DFT results

When CsSbS2 (C2/c) is calculated with r2SCAN+rVV10, the volume per atom is 36 A^3/atom. Experimentally, CsSbS2 (P21/c) has a volume of 32.64 Å³/atom (diffraction).

When Sc2Te2Se (R-3m) is calculated with r2SCAN meta-GGA, the D_calc is 4.94 g/cm³, the formation energy ΔEcp relative to the most competing phases is 73 meV/atom and the cohesive energy Ec is 4.57 eV per atom.